Computed values

Compound & Symmetry & Case & Theory & Remark & Result & lab value \\
\hline
scandium(III) telluride & C2/c & - & r2SCAN & - & mean Te–neighbor distance (4 nearest neighbors) 2.922 Å & - \\
Mg2CoAl3 & P6_3/mmc & - & EAM (force field) & - & bulk modulus B_0 87 GPa & - \\
strontium zinc oxide & P3_121 & - & vdW-DF-cx & - & CBM effective mass 0.35 m₀ & - \\
chalcopyrite silver aluminum telluride & - & - & SCAN & doubtful: it includes the strain energy of another functional's geometry & ΔH_f -0.39 eV atom⁻¹ & - \\
ZrNbC2 & R-3m & - & PBEsol & - & phonon contribution to the basal-plane electrical resistivity at room temperature 20.07 μΩ cm; phonon-limited resistivity along the c axis at room temperature 17.24 μΩ cm; electron-phonon coupling constant λ 0.543; mean free path of electrons at room temperature 5.983 nm & Zr0.5Nb0.5C (alloy, Fm-3m): resistivity = 68 μΩ cm (before irradiation) \\
BaRuTe & P-6m2 & - & PBEsol & doubtful & mean Fermi velocity ⟨v_F⟩ 2.878 10⁵ m/s & - \\
SrSnF6 & P312 & - & r²SCAN+D3(BJ)-ATM & - & V/N 16.8 Å^3/atom & - \\
AlB2-type MgB2 & P6/mmm & +3% uniaxial strain along [11-20] & HSE06 & - & V/N 9.7 Å^3/atom & unstrained MgB2 (P6/mmm): volume = 9.68 Å³/atom (diffraction) \\
RbCoF6 & R-3m & - & SCAN+rVV10 & - & net magnetization 0.25 μB/atom & - \\
Pb2TeCl2 & C2/m & - & LDA & - & calculated energy band gap 1.68 eV & - \\
MgCd2SSe2 & Immm & - & PET-MAD-S 1.6 (machine-learned potential) & without LO-TO splitting & ω_max(Γ) 229 cm⁻¹ & - \\
RbKO2 & C2/c & +2.25% [001] uniaxial strain & HSE06 & - & lowest zone-centre optic mode frequency (negative when imaginary) 62.41 cm⁻¹ & - \\
Fe2P2O7 & C2/m & - & GAM & - & ΔH_f -1.68 eV atom⁻¹ & - \\
InAl3P2Sb2 & Cm & +2% biaxial strain in the (001) plane, other dimensions held & vdW-DF3-opt2 & - & calculated lowest direct band-gap energy E_dir 0.884 eV & - \\
In3YSb2Se6 & Cm & - & LDA & - & V/N 26.5 Å^3/atom & - \\
CsGaTe2 & P-1 & - & r2SCAN & - & CBM effective mass 0.60 m₀ & - \\
NaCsTa2S4 & P-3m1 & - & PBEsol & - & elastic stiffness c33 155.3 GPa; elastic stiffness c44 43.20 GPa; Poisson's ratio ν_H in the Hill approximation 0.239; polycrystalline longitudinal sound velocity 4.676 km s⁻¹; transverse elastic wave velocity in the polycrystal 2.739 km s⁻¹; Debye temperature (elastic) 336.2 K & - \\
NaLiRaSnSe4 & I-4 & - & r²SCAN+D3(BJ)+SOC & - & V/N 28.8 Å^3/atom & - \\
Ag2HgGeTe2Se2 & C2 & - & PBEsol & - & bulk modulus B_0 43 GPa & - \\
PN2F5 & P1 & at 1.5 gigapascals & vdW-DF2 & without LO-TO splitting & ω_max(Γ) 2208 cm⁻¹ & - \\
CuNb2Sb3 & P-4m2 & +1.5% [001] uniaxial strain & PET-MAD-S 1.6 (machine-learned potential) & - & energy difference ΔE with respect to the unstrained lattice 2.122 meV per atom; σ (uniaxial, tension positive) 2.241 GPa & - \\
TiRuSi & I4mm & - & r2SCAN & - & average DOS within approximately ±0.2 eV of the Fermi level 0.675 states/eV per atom; mean Fermi velocity ⟨v_F⟩ 2.599 10⁵ m/s; directionally averaged bare plasma frequency 3.246 eV; ω_p (basal plane) 3.048 eV; bare c-axis plasma frequency ω_p,c 3.609 eV; bulk resistivity × MFP, directional mean 16.36 10⁻¹⁶ Ω m² & - \\
AgRuGa & Pmmm & - & SOGGA & - & lowest zone-centre optic mode frequency (negative when imaginary) 45.27 cm⁻¹ & - \\
Cu2CaGeTe4 & I-42m & (100) plane strained biaxially by -2.4%, remaining dimensions unchanged & HSE06 & - & average nearest-neighbor distance ⟨d_NN⟩ 2.632 Å; min. Ge–1NN distance 2.568 Å; longest Ge–X distance (X = first-shell neighbor) 2.568 Å & - \\